Simulation summary

At the r²SCAN level, Heusler VCo2Si shows a DOS near E_F (about ±0.2 eV) of 0.618 states/eV per atom, an average Fermi velocity of 2.518 10⁵ m/s, a degree of spin polarisation around E_F of 99.72 % and a largest local spin magnetic moment μ_spin of 1.201 Bohr magnetons.
At the LDA level, MoRb2O4 [Fd-3m] shows a calculated minimum direct band gap of 4.658 eV.
According to PET-OMat-S (machine-learned potential), IrAuZn2Ge2 [R3m] has a lowest optical-branch frequency at the BZ center (negative for an imaginary mode) of 39.22 1/cm.
According to PBE+D3(BJ), HgCaMg2O4 [R3m] has an average electron effective mass of 0.36 m0.
According to HSE06, PrBi2O4Br [P4/mmm] has a total magnetic moment per atom of 0.2 μB/atom.
At the PBE level, AlIn2PSb2 [C2/m] (pressurized to 4 GPa) shows an atomic volume of 24 Å3/atom.
According to SevenNet-l3i5+D3(BJ) (machine-learned potential), SnHfS2Se2 [P3m1] (remark: without LO-TO splitting) has a highest Γ-point phonon frequency of 314 1/cm.
At the PBE level, Cr5Te8 [P-3m1] (biaxially strained by +1% in the (0001) plane) shows a total magnetic moment per atom of 1.1 μB/atom. Experimentally, unstrained CrTe1.6 (alloy, C2/m) has a saturation moment per atom of 0.9231 μB (saturation magnetization).
At the r²SCAN level, SnAg2Li [Fm-3m] (constrained to the LiPd2Sn lattice) shows a mean nearest-neighbour distance of 2.727 angstrom and an average distance from the Ag site to its 8 nearest neighbors of 2.727 angstrom.
At the LDA level, ReNbS4 [P-6m2] (pressurized to 1.5 GPa) shows a DOS near E_F (about ±0.2 eV) of 0.741 states/eV per atom.
According to PBEsol, SrGe6N8 [Imm2] has a calculated E_g of 2.9 eV.
According to PBEsol, ordered Sc0.5In0.5N [P4/mmm] has a mass density of 6.529 g/cm3 and a mean nearest-neighbour distance of 2.277 angstrom.